Computed values

formula & symmetry & case & functional & result & observed \\
\hline
AcNi$_{2}$Sb$_{2}$ & P4mm & - & r²SCAN & total magnetic moment per atom 0.00 μB/atom & - \\
SrCaBiTaO$_{6}$ & R3 & - & r²SCAN & bulk modulus 109 GPa & - \\
ErWO$_{4}$Cl & C2/m & - & r²SCAN & volumetric mass density 6.31 g/cm3; decomposition energy (negative if stable) -18 meV per atom & - \\
TaMo$_{4}$C$_{5}$ & P6$_{3}$/mmc & - & GGA-PBEsol & volumetric mass density 10.05 g/cm3; decomposition energy (negative if stable) 37 meV per atom; DOS at E$_{F}$ 0.29 per eV per atom & - \\
K$_{2}$In$_{2}$Se$_{3}$ & C2/c & no spin & r²SCAN & V/N 34.8 A^3/atom & - \\
Fe$_{2}$Be & I4/mcm & - & r²SCAN & total magnetic moment per atom 1.64 μB/atom & - \\
Ba$_{4}$Pt$_{2}$Bi & I$\bar{4}$2d & - & r2SCAN+rVV10 & V/N 35.5 A^3/atom & - \\
InGaS3 & P31c & - & r2SCAN+rVV10 & sliding energy barrier 0.46 meV/Å² & - \\
PbYIn9Hf(BO3)12 & P3 & - & r²SCAN & formation energy per atom -2.44 eV per atom & - \\
HfSb2O5 & Pbcn & - & HSE06 & total magnetic moment per atom 0.00 μB/atom & - \\
2H-LiNbS$_{2}$ & - & - & HSE06 & theoretical band gap 1.14 eV & - \\
bismuth sulfide & R$\bar{3}$m & - & HSE06 & theoretical band gap 1.28 eV & Bi2S3 (phase not stated): band gap 1.3 eV (direct, approximate) \\
Na$_{2}$Ca$_{2}$SiTe & R$\bar{3}$m & - & r2SCAN+rVV10 & bulk modulus 31 GPa & - \\
KCu$_{3}$WS$_{4}$ & P2$_{1}$ & gap: HSE06, wavelength: 589, thickness: 500 & r2SCAN with independent particles and HSE06's gap & polarization anisotropy of the absorption onset 0.94 eV; absorption coefficient at 589 nm 1.69 per μm; maximum theoretical power conversion efficiency (PCE) of a solar absorber layer 500 nm thick 10.4 %; high-frequency dielectric constant ε$_{∞}$ in the independent-particle approximation 6.03 & - \\
ScTi6C3O6 & P-31m & (2-1-12) surface & r²SCAN & γ$_{surf}$ 1.23 J/m^2 & - \\
half-Heusler MnIrSb & F-43m & - & r²SCAN & shear elastic modulus 45 GPa; modulus of elasticity 122 GPa & - \\
Mo$_{3}$O$_{8}$ & P2$_{1}$/m & - & r2SCAN+U & volumetric mass density 4.83 g/cm3; decomposition energy (negative if stable) 23 meV per atom & - \\
L10 MnIr & P4/mmm & - & r²SCAN & V/N 13.6 A^3/atom & volume 13.53 Å³/atom (diffraction) \\
Sr$_{2}$FeTiO$_{6}$ & P4/mmm & - & r2SCAN+U & formation energy per atom -2.84 eV per atom & - \\
Ba$_{2}$Sr$_{2}$O(O$_{2}$)$_{3}$ & Pmma & - & r2SCAN+rVV10 & shear elastic modulus 38 GPa; modulus of elasticity 98 GPa & - \\
($\bar{1}$11) low-temperature Mn$_{4}$Al$_{11}$ surface & - & slab: large & r²SCAN & DFT-r2SCAN adsorption energy of atomic hydrogen -0.28 eV; DFT-r2SCAN adsorption energy of atomic nitrogen -1.14 eV; r2SCAN-calculated ΔΔE_ads(H − N) 0.86 eV & - \\
(111) L21 Co$_{2}$NbGa surface & - & - & r²SCAN & work function Φ 4.75 eV & - \\
Pd3Au3Zn2Al4 & P-3m1 & - & r²SCAN & theoretical band gap 0.00 eV & - \\
chalcopyrite beryllium silicon nitride & - & - & r²SCAN & shear elastic modulus 188 GPa; modulus of elasticity 447 GPa & - \\